With HSE06, we obtain for the point defect Zn(Ni) in LaNiP [No. 194] (1 in 12) (remark: doubtful: it includes the strain energy of another functional's geometry) a substitution energy of 0.8 eV.

Calculations on the point defect B(O) (3-fold site) in CaPt2AuO6 [No. 12] (1 in 18) with LDA yield an electronic density of states near the Fermi level (within about 0.4 eV) of 0.218 states/eV per atom.

With r2SCAN, we obtain for the point defect Cl(Br) (next to 1 Mn) in Rb2MnBr4 [No. 139] (1 in 16) a calculated maximum bandgap in the neighbourhood of the Fermi energy of 3.385 eV and a calculated energy separation between the highest filled and lowest empty states of 3.385 eV.

In experiments on CeAgAs2 (orthorhombic ordered variant of HfCuSi2 type, Pbcm), the saturation moment per atom is 0.3 μB (single crystal, in a saturating field, 2 K, isothermal magnetisation). With r2SCAN, we obtain for CeAgAs2 [No. 129] a net magnetic moment μ of 0.1 Bohr magnetons per atom.

With r2SCAN, we obtain for stannite Cu2HgGeTe4 [I-42m] a 589 nm reflectivity of 32.54 %, a refractive index at a wavelength of 589 nm of 3.078, an imaginary part of the refractive index at 589 nm of 1.273, a refractive index at a wavelength of 193 nm of 1.593 and an imaginary part of the refractive index at 193 nm of 2.072.

With r2SCAN, we obtain for the YPt2Al (11-20) surface [No. 166] (4.3 Å film) a surface energy γ of 1.5 J m-2.

With SOGGA, we obtain for MgZnPb6S8 [P-1] (remark: doubtful) a conduction-band effective mass of 0.24 m0.

Calculations on the K3CrH6 (110) surface [No. 225] (8.9 Å film) with HSE12s yield a maximum spin magnetic moment on a single atom of 2.468 μB.

With PBEsol, we obtain for a neutral Cu interstitial in In5AlAs6 [R3] (24-atom cell) a calculated energy separation between the highest filled and lowest empty states of 0.000 eV.

Calculations on the neutral point defect Ga(Sn) in Y6GaSn2 [No. 189] (27-atom cell) with LDA yield an electronic density of states near the Fermi level (within about 0.4 eV) of 1.385 states/eV per atom.

Calculations on the (11-20) surface of AlBiS2 [R-3m] (10.5 Å film) with HISS (remark: doubtful: it includes the strain energy of another functional's geometry) yield a surface energy γ of 0.4 J m-2.

With HSE06, we obtain for Ba2ThAg2Se5 [No. 12] a calculated band gap Eg of 1.8 eV.

Calculations on the point defect Re(In) in Nb3In [No. 223] (1 in 8) with PBEsol yield an electronic density of states near the Fermi level (within about 0.4 eV) of 1.146 states/eV per atom.

With vdW-DF-cx, we obtain for Ni3CuAl6 [No. 156] (remark: doubtful: it includes the strain energy of another functional's geometry) a formation energy of -0.5 eV per atom.

With SG4, we obtain for the Ga5NPAs3 (010) surface [No. 8] (7.6 Å film) an EA of 3.7 eV.

With PBEsol, we obtain for a sheet of HfSnS4 an ionization potential (IP) of 6.7 eV.

With CAM-B3LYP, we obtain for Cs2Li3GaO4 [Ibam] a calculated maximum bandgap in the neighbourhood of the Fermi energy of 8.857 eV and a calculated energy separation between the highest filled and lowest empty states of 8.857 eV.

With HSE06, we obtain for the Mg2TaN3 (110) surface [No. 15] (14.9 Å film) a calculated band gap Eg of 2.9 eV.

With HISS, we obtain for the YSiO (11-20) surface [No. 166] (3.8 Å film) a calculated minimum vertical band gap of 0.930 eV.

With r2SCAN, we obtain for La3GeS2 [P-3m1] an electronic density of states near the Fermi level (within about 0.2 eV) of 0.393 states/eV per atom.

With r2SCAN+SOC, we obtain for a neutral Mo-on-W antisite in TaW2Mo5 [I4/mmm] (32-atom cell, from the pure elements) a defect formation enthalpy ΔHf of 0.0 eV.

Calculations on the Ti4NiZn (110) surface [No. 123] (8.4 Å film) with PET-OMat-S (machine-learned potential) yield a surface energy γ of 1.8 J m-2.

Calculations on the neutral point defect Pt(Sb) (site 2 of 3) in Sr2PtNi3Sb4 [No. 115] (30-atom cell, from the pure elements) with PBEsol yield a defect formation enthalpy ΔHf of 0.6 eV.

With r2SCAN+SOC, we obtain for NbMo3W2CN5 [Pm] (remark: doubtful: it includes the strain energy of another functional's geometry) a formation energy of -0.5 eV per atom.

Calculations on the neutral point defect Au(Tm) in TmNi4Au [No. 216] (24-atom cell) with PBEsol (remark: doubtful) yield a total magnetic moment per cell of 8.414 μB.

Calculations on Mg4La2PtLi [No. 6] with MACE-MPA-0 (machine-learned potential) yield a volume of 24 A^3/atom.

With PBEsol, we obtain for the (001) surface of BaTiO3 [C2/m] (6.0 Å film) an ionization potential (IP) of 5.8 eV.

Calculations on the (101) surface of Ta5W4Zn [P4/mmm] (9.5 Å film) with r2SCAN yield a vacuum work function of 3.9 eV.

With HISS, we obtain for the point defect Cu(Ir) (site 3 of 3) in Ca2Ir4NiP3 [No. 115] (1 in 12) an electronic density of states near the Fermi level (within about 0.4 eV) of 0.321 states/eV per atom.

With PET-OMat-S (machine-learned potential), we obtain for the IrPt3Ni3 (10-11) surface [No. 148] (11.0 Å film) a surface energy γ of 2.4 J m-2.

With SOGGA, we obtain for UO2F2 [R-3m] a calculated band gap Eg of 2.3 eV.

With r2SCAN, we obtain for the LaYRuCu (110) surface [No. 216] (9.8 Å film) a ⟨dNN⟩ of 2.727 Å, a z_max − z_min of the slab's atomic positions of 7.827 Å and a shortest interatomic distance of 2.492 Å.